[r2SCAN+rVV10] SnGeSeS (Pmc21): volume = 24.0 Å³ per atom
[r2SCAN+D4] AsP (P63mc, #186): volume = 22.6 Å³ per atom
[r2SCAN+DMFT at 600 K with J = 1.25 eV and a fixed double counting, paramagnetic, with an assumed rate for phonons] C14 MgCo2 (P63/mmc), j: 1.25, double counting: fixed, bands: r2scan, kelvin: 600: paramagnet's resistivity at 600 K by DMFT = 71 μΩ cm
[r2SCAN+rVV10] ThCuTlTe3 (Cmcm, #63): volume = 31.8 Å³ per atom
[r²SCAN] Fe2SrO4(101) (P21/c, #14): surface energy = 0.98 J/m²
[r²SCAN] Sc3As2S (P63/mmc, #194): density = 4.42 g/cm³, energy above competing phases = 32 meV/atom, cohesive energy = 5.23 eV/atom, states at Fermi level = 0.33 per eV per atom
[r2SCAN, for one domain at 0 K] Mg3WN4 (Pmn21): size of the longitudinal piezoelectric coefficient d along c = 14.4 pC/N
[r2SCANh] GeNb2O5S (Cc, #9) (remark: without LO-TO splitting): highest zone-center phonon frequency = 918 cm⁻¹
[r2SCAN with independent particles and HSE06's gap] Tl11Nb3O15Te (R3, #146): Abbe number = 14.7, spread of the onset of absorption between polarisations = 0.15 eV, electronic permittivity by independent particles = 4.31, limiting solar efficiency of a film 500 nm thick = 1.5 %, absorption coefficient at 589 nm = 0.00 per μm
[r2SCAN+rVV10] Tl2SnTeS2 (Cmcm): volume = 29.9 Å³ per atom
[revTPSS] Pb2Nd2Ca4CO (P4/mmm, #123) (remark: 4f moments left out): net magnetic moment = 0.00 μB per atom
[HSE] (PH4)Cl·3HF (P1, #1): calculated band gap = 6.87 eV
[r2SCAN, from the elastic constants] KAuO2 (Pmmm): longitudinal sound speed of a polycrystal = 3.59 km/s, shear sound speed of a polycrystal = 1.90 km/s, Debye temperature from the elastic constants = 225 K
[r²SCAN] PbBaSi (Pmn21, #31), temperature: 300: lattice thermal conductivity in its best direction at 300 K by the Boltzmann equation in r2SCAN = 0.57 W/(m K), mean lattice thermal conductivity with one isotope of each element at 300 K by the Boltzmann equation in r2SCAN = 0.48 W/(m K), share of the heat-carrying phonons' scattering that is by four-phonon collisions at 300 K by the Boltzmann equation in r2SCAN = 7.5 %, free path beyond which half of the heat is carried at 300 K by the Boltzmann equation in r2SCAN = 31.0 nm, lattice thermal conductivity along a at 300 K by the Boltzmann equation in r2SCAN = 0.57 W/(m K), lattice thermal conductivity along b at 300 K by the Boltzmann equation in r2SCAN = 0.40 W/(m K)
[r²SCAN] TaNd4N5 (C2/m, #12): least plasma energy over polarisations = 3.96 eV, ratio of the second-greatest to the greatest of the three principal plasma energies = 0.91, share of sunlight that a flat surface absorbs = 52 %, transmittance of daylight through a film 200 nm thick = 5 %, plasmonic quality −ε1/ε2 at 555 nm = 0.00, reflectance at 555 nm = 16 %
[r²SCAN] ZnMg2Li6Si3Te12(106) (I-4, #82): surface energy = 0.41 J/m²
[r2SCAN+rVV10] Sr4Bi3Te (Im-3m): width of the hyperbolic range of photon energy = 0.00 eV, chroma C* = 14, lightness L* = 54, redness a* = -4, yellowness b* = 13, least plasma energy over polarisations = 4.77 eV
[r²SCAN] NbZr2LuO8 (C2, #5): net magnetic moment = 0.00 μB per atom
[HSE] LaZnPO (P4/nmm): volume = 18.2 Å³ per atom
[HSE06, on the structure from HSEsol] Ti4La2O11 (P21, #4): electronic permittivity in HSE06 = 5.51
[HSE06+D3] WSe2 (P-6m2, #187): calculated least direct gap = 2.13 eV, calculated band gap with spin-orbit coupling = 1.07 eV, density = 9.98 g/cm³, energy above competing phases = -634 meV/atom [measured: WSe2 (2H, P63/mmc): smallest direct gap = 1.71 eV (77 K, A exciton transition energy, exciton binding not added); WSe2 (P63/mmc): band gap = 1.23 eV; WSe2 (hexagonal, P63/mmc): density = 9 g/cm³]
[HSE06+D3] NOF (P212121, #19): calculated least direct gap = 5.50 eV, density = 1.65 g/cm³, energy above competing phases = 4 meV/atom [measured: NOF (solid): density = 1.719 g/cm³ (solid, below melting point)]
[r²SCAN] gamma-MnS (P63mc): free path beyond which half of the heat is carried at 300 K by the Boltzmann equation in r2SCAN = 141.5 nm, share of the heat-carrying phonons' scattering that is by four-phonon collisions at 300 K by the Boltzmann equation in r2SCAN = 30.8 %
[r2SCAN+U] MnMgF4 (P21/c, #14): density = 3.59 g/cm³, energy above competing phases = 7 meV/atom
[HSE] Fe2BiGdO6 (P21/m, #11): calculated least direct gap = 3.26 eV, calculated band gap with spin-orbit coupling = 3.14 eV [measured: Fe2BiGdO6 (alloy, Pnma): band gap = 1.8 eV (UV-vis absorption)]
[r²SCAN] Y6WO12 (R-3): bulk modulus = 156 GPa
[r²SCAN] Ni6CuO12 (I-4m2, #119): density = 5.35 g/cm³, energy above competing phases = 20 meV/atom, cohesive energy = 4.38 eV/atom, states at Fermi level = 0.29 per eV per atom
[HSE] Pt2PdSe3 (P42/mbc, #135): calculated least direct gap = 1.04 eV, calculated band gap with spin-orbit coupling = 0.92 eV, density = 10.24 g/cm³, energy above competing phases = 18 meV/atom
[r²SCAN] TiBa3O5 (Amm2, #38): volume = 16.7 Å³ per atom
[r²SCAN] CeS (Fm-3m, #225): largest atomic moment = 1.03 μB, magnetisation = 0.00 T, size of the spin polarisation at Fermi level = 0.00 %, lead of parallel spins over the best other order = -13 meV per magnetic atom [measured: ordered moment = 0.57 μB (for Ce)]
[r2SCANh] AlBO3 (P21/c): calculated band gap = 8.25 eV
[r2SCAN+rVV10] Al5Ag3Se9 (P21/c, #14): net magnetic moment = 0.00 μB per atom